BeZnSe2 (P-4m2, No. 115), +2% uniaxial strain along [001]; mBJ; computed E_g 3.59 eV
Zr3PdZn2 (P4/mmm, No. 123); AM05; DOS near E_F (about ±0.4 eV) 0.782 states/eV per atom
ordered Sr0.5Ca0.5S3 (P-4, No. 81); AM05; average volume per atom 20.8 A^3/atom
Ag2InGaO4 (Pmma); DFT (PBEsol) (remark: doubtful); mean κ_lat (T = 300 K) 10.88 W/mK; orientation-averaged phonon thermal conductivity at room temperature for isotopically pure material 10.94 W/mK
Al3B2NAs4 (R3m, No. 160), on the lattice of Ga3B2NAs4; MACE-MPA-0 (machine-learned potential); min. optical phonon freq. at Γ (imag. as negative) 48.01 cm^-1
ZrS3 (P2_1/m, No. 11), -2.4% biaxial strain in the (001) plane; r2SCAN+rVV10; computed minimum direct energy gap 1.220 eV [lab value: unstrained ZrS3 (ZrSe3 type, P21/m): smallest direct gap 2.57 eV (single crystal, E perpendicular to b, optical absorption)]
PdCuMg2 (P4/mmm, No. 123); PET-OMAD-S (machine-learned potential); heat of formation -0.38 eV atom⁻¹
Zr2C (R-3m, No. 166); HSE06 hybrid DFT; average volume per atom 17.2 A^3/atom
YAl3 (R-3m, No. 166); r2SCAN meta-GGA; computed E_g 0.00 eV
ordered MoOI0.5Br1.5 (P1, No. 1); r2SCAN+rVV10; DOS spin polarization near E_F 15.44 %
ceria (CeO2) (Fm-3m); r2SCANh; computed E_g 3.09 eV [lab value: band gap 3.2 eV (bulk)]
Hf2NbSb (P4/mmm, No. 123); PET-OMat-S (machine-learned potential); B_0 125 GPa
CoAsO4 (C2/m); rVV10; computed E_g 1.12 eV
Ca4SnAs (P4/mmm); DFT-LDA; heat of formation -0.83 eV atom⁻¹
ordered Sn0.8Ge0.2Se0.2Te0.8 (R3m, No. 160); DFT (PBEsol) (remark: without LO-TO splitting); ω_max(Γ) 149 cm^-1
ScHf5 (P-62m); vdW-DF; heat of formation -0.02 eV atom⁻¹
Co2NiGe2 (R3m, No. 160); AM05; DOS near E_F (about ±0.2 eV) 0.502 states/eV per atom
YW2Si2C (P4/mmm, No. 123); r2SCAN meta-GGA; calculated density 9.315 g cm⁻³; mean nearest-neighbour (NN) spacing 2.269 Å; a 4.198 Å; lattice parameter c 5.308 Å; average nearest-neighbor distance at the 2-coordinate W site 2.099 Å
NiZnGa (Pmmm, No. 47); SevenNet-0 (machine-learned potential); arithmetic mean of the Voigt and Reuss shear moduli 34.77 GPa; E_VRH 94.43 GPa; Voigt-Reuss-Hill Poisson ratio ν_VRH 0.358; v_L (polycrystal) 4.715 km s⁻¹; polycrystalline transverse sound velocity 2.219 km s⁻¹; Debye temperature from elastic wave velocities 300.2 K
reidite-type HfSiO4; DFT (PBEsol); average volume per atom 9.7 A^3/atom [lab value: HfSiO4 (I41/amd): volume 10.73 Å³/atom (diffraction)]
GaAl2As2Sb (P3m1, No. 156); sX-LDA; electron effective mass m* 0.09 m₀
Zn4Te3Se (Amm2); DFT (PBEsol); hole eff. mass (directional harmonic avg.) 0.265 m₀
YInSc2Te2 (P4mm, No. 99), +1.6% biaxial strain in the (001) plane, other dimensions held; DFT (PBEsol); min. optical phonon freq. at Γ (imag. as negative) 35.96 cm^-1
ordered Mg0.2Zn0.8Se (I-4m2, No. 119); HSE06 hybrid DFT; min. optical phonon freq. at Γ (imag. as negative) 49.14 cm^-1
BaScF5 (P4/mmm, No. 123), on the lattice of BaYF5; B1WC; computed minimum direct energy gap 6.397 eV
CaSr2Sb2 (P-3m1, No. 164); HSE06 hybrid DFT; computed E_g 0.93 eV
AlBiCl6 (P312, No. 149); SevenNet-0+D3(BJ) (machine-learned potential); arithmetic mean of the Voigt and Reuss shear moduli 5.32 GPa; E_VRH 14.02 GPa; second-order elastic constant C11 32.79 GPa; second-order elastic constant C12 16.93 GPa; second-order elastic constant C13 2.10 GPa; second-order elastic constant C33 18.33 GPa
Hg3SeTe2 (P-4m2); r2SCAN meta-GGA (remark: without LO-TO splitting); ω_max(Γ) 151 cm^-1
W3Te4S2 (P1, No. 1); rev-vdW-DF2; hole eff. mass (directional harmonic avg.) 1.203 m₀
SbCrF6 (R-3, No. 148); TM (remark: doubtful: it includes the strain energy of another functional's geometry); heat of formation -2.54 eV atom⁻¹
YSi2TaSe8 (I-4m2); r2SCAN meta-GGA; computed E_g 0.55 eV
K2NiF4-type Ba2ZrO4, +1% uniaxial strain along [100]; rigid-ion Morse (force field); E(ε) − E(0) 1.246 meV/atom; tension-positive uniaxial stress 2.308 GPa